When CrNi3 (P63/mmc) is calculated with r²SCAN (remark: not the ground state), the average volume per atom is 11.0 Å3/atom.
We ran HSE on cubic Fe7InN2 (Fm-3m) ((001) in-plane biaxial strain of +0.75%) (remark: doubtful) and found that its average volume per atom is 11.9 Å3/atom.
We ran PET-OMAD-S (machine-learned potential) on monoclinic hafnium oxide (P21/c) ((001) in-plane biaxial strain of -0.75%) and found that its average volume per atom is 11.2 Å3/atom. In the lab, unstrained HfO2 (P21/c) shows a volume of 11.53 Å³/atom (diffraction).
When monoclinic Y3Te2S2 (C2/m) is calculated with OFR2, the average volume per atom is 28.9 Å3/atom.
When orthorhombic Mg2GaSbN4 (Pmc21) is calculated with GGA-PBEsol, the average volume per atom is 13.0 Å3/atom.
When monoclinic S (sulfur) (C2/m) (at a pressure of 2 GPa) is calculated with rev-vdW-DF2, the average volume per atom is 21.1 Å3/atom. Experiment gives S (Fddd) at ambient pressure a volume of 25.52 Å³/atom (diffraction).
We ran r²SCAN on orthorhombic Sc2Se3 (scandium(III) selenide) (Fddd) (uniaxially strained by +3% along [001]) and found that its average volume per atom is 24.7 Å3/atom.
We ran r²SCAN on Sn2CdHgSe4 (P2/m) and found that its average volume per atom is 25.6 Å3/atom.
We ran r²SCAN on tetragonal LaLuBi2 (P4/mmm) and found that its average volume per atom is 33.6 Å3/atom.
We ran PBEsol+D3(BJ) on orthorhombic In2Al2PAs3 (Cmm2) ((001) in-plane biaxial strain of -1.5%) and found that its average volume per atom is 23.7 Å3/atom.
We ran PET-OMAD-S (machine-learned potential) on NiCuAsO (P4/nmm) and found that its average volume per atom is 15.2 Å3/atom.
We ran WC on tetragonal HfCu2 (I4/mmm) and found that its average volume per atom is 14.5 Å3/atom.
When HfAl2F8 (C2/m) (+2% biaxial strain in the (010) plane) is calculated with HSE, the average volume per atom is 14.0 Å3/atom.
When hexagonal Hf3RhFe2Al3 (P-62m) is calculated with MACE-MPA-0 (machine-learned potential), the average volume per atom is 16.0 Å3/atom.
We ran r2SCAN+D3(BJ) on rhombohedral Bi2TeI (R-3m) ((0001) in-plane biaxial strain of -1.6%) and found that its average volume per atom is 37.8 Å3/atom.
We ran r²SCAN on trigonal BaLaP2O8 (P-3m1) and found that its average volume per atom is 17.1 Å3/atom.
When orthorhombic Co4RhNiAl6 (Imm2) (uniaxially strained by +0.5% along [001]) is calculated with PET-OMat-S (machine-learned potential), the average volume per atom is 12.1 Å3/atom.
We ran SevenNet-l3i5 (machine-learned potential) on tetragonal EuCo4P3 (P4/mmm) ((001) in-plane biaxial strain of -2%) and found that its average volume per atom is 13.8 Å3/atom.
We ran MS-PBEl on AlB2-type zirconium diboride and found that its average volume per atom is 10.3 Å3/atom. Measurements on it find a volume of 10.18 Å³/atom (diffraction).
When KScNb2O6 (I-42m) is calculated with DFT-LDA, the average volume per atom is 11.5 Å3/atom.
When monoclinic Sr2CdGeN (P21/m) ((001) in-plane biaxial strain of -2%) is calculated with PET-MAD-S 1.6 (machine-learned potential), the average volume per atom is 24.4 Å3/atom.
When orthorhombic RePt3O6 (Cmmm) is calculated with GGA-PBEsol, the average volume per atom is 11.2 Å3/atom.
When triclinic Co4Pd5PtNi2 (P1) (P1 chemical order, 25% hetero-pairs) is calculated with PET-OMat-S (machine-learned potential), the average volume per atom is 13.3 Å3/atom.
When NiAuPd3In (P-6m2) is calculated with GGA-PBEsol, the average volume per atom is 15.3 Å3/atom.
We ran rev-vdW-DF2 on 1T-VTe2 (P-3m1) (spins alternating (0001) planes) and found that its average volume per atom is 24.8 Å3/atom. Experiment gives VTe2 (C2/m) a volume of 24.47 Å³/atom (diffraction).
When orthorhombic Ti3HfC4 (Cmmm) is calculated with MACE-MPA-0 (machine-learned potential), the average volume per atom is 10.8 Å3/atom.
We ran r²SCAN on cubic ScBi (scandium bismuthide) (Pm-3m) and found that its average volume per atom is 25.6 Å3/atom.
When orthorhombic Ta6W5Ru (Immm) is calculated with r2SCAN+rVV10, the average volume per atom is 16.5 Å3/atom.
We ran HSE06+D3 on triclinic AlGa3TeSeS2 (P1) and found that its average volume per atom is 25.0 Å3/atom.
We ran DFT-LDA on triclinic C10H6Br2AgI4N2 (P-1) (at a pressure of 2 GPa) and found that its average volume per atom is 15.3 Å3/atom.
We ran GGA-PBEsol on trigonal RuAg2Cu3 (P3m1) ((0001) in-plane biaxial strain of +1.2%) and found that its average volume per atom is 13.8 Å3/atom.
When rhombohedral Mg2YAsO6 (R3) (R3 chemical order, 100% hetero-pairs) is calculated with mBEEF, the average volume per atom is 10.9 Å3/atom.